Simulation summary

## Sr2HfSnO6(100) surface [I4/m], 11.5 Å film
DFT (PBEsol) results
electron affinity (EA): 3.24 eV

## In5P3As2 [R3m], (11-20) surface, 8.4 Å film
PET-OMat-S (machine-learned potential) results
surface energy: 0.50 J/m2

## MoFe2B4(001) surface [Immm], 12.5 Å film
DFT (PBEsol) results
⟨d_NN⟩: 1.935 angstrom
separation of the film's two opposite outermost atomic planes: 10.81 angstrom
shortest interatomic distance: 1.780 angstrom

## SnGeSeTe(11-20) surface [R3m], 6.3 Å film
PET-OMAD-S (machine-learned potential) results
surface energy: 0.49 J/m2

## Li2In5Ag [I4/mmm]
r2SCAN meta-GGA results
density: 6.759 g cm⁻³
⟨d_NN⟩: 3.113 angstrom
a-axis lattice constant: 6.226 angstrom
unit cell dimension c: 8.822 angstrom
average nearest-neighbor distance around Ag (CN = 12): 3.115 angstrom
average nearest-neighbor distance around In (CN = 12): 3.115 angstrom

## LaAuAl3 [I4mm], platinum on the gold site (Pt_Au), 1 in 5
r2SCAN meta-GGA results
DOS within ~0.4 eV of E_F: 0.296 states/eV per atom

## zinc-blende SiGe
PW91 results
volume per atom: 22.0 A^3/atom

## HfSnSe2Te2 [Pm], two-dimensional structure, 2 layers
PBE+D3(BJ) results
cleaving energy: 0.37 J/m2

## Sc6CdIn [P-6m2]
optB88-vdW results
remark: doubtful: the average over energy may be far from the value at the Fermi level itself, and can even change the other way
DOS within ~0.4 eV of E_F: 1.369 states/eV per atom

## NaCrS2(11-20) surface [P-3m1], 7.0 Å film
PBE+U results
total magnetic moment per atom: 0.75 μB/atom

## L12 FeNi3
PET-OMat-S (machine-learned potential) results
volume per atom: 11.0 A^3/atom
lab value: volume 11.14 Å³/atom (diffraction)

## spinel NiCo2S4
DFT (PBEsol) results
DOS within ~0.4 eV of E_F: 0.526 states/eV per atom

## TiGeO4(100) surface [Pmn21], 5.8 Å film
HSEsol results
electron affinity (EA): 4.58 eV

## Nb2SC MAX phase [P63/mmc], (11-20) surface, 8.2 Å film
PBE+rVV10L results
work function φ: 4.09 eV

## Pb2PF(11-20) surface [R-3m], 8.3 Å film
r2SCAN meta-GGA results
remark: doubtful: it includes the strain energy of another functional's geometry
surface energy: 0.38 J/m2

## θ-TaN [P-6m2]
DFT (PBEsol) results
volume per atom: 10.7 A^3/atom
lab value: volume 10.78 Å³/atom (diffraction)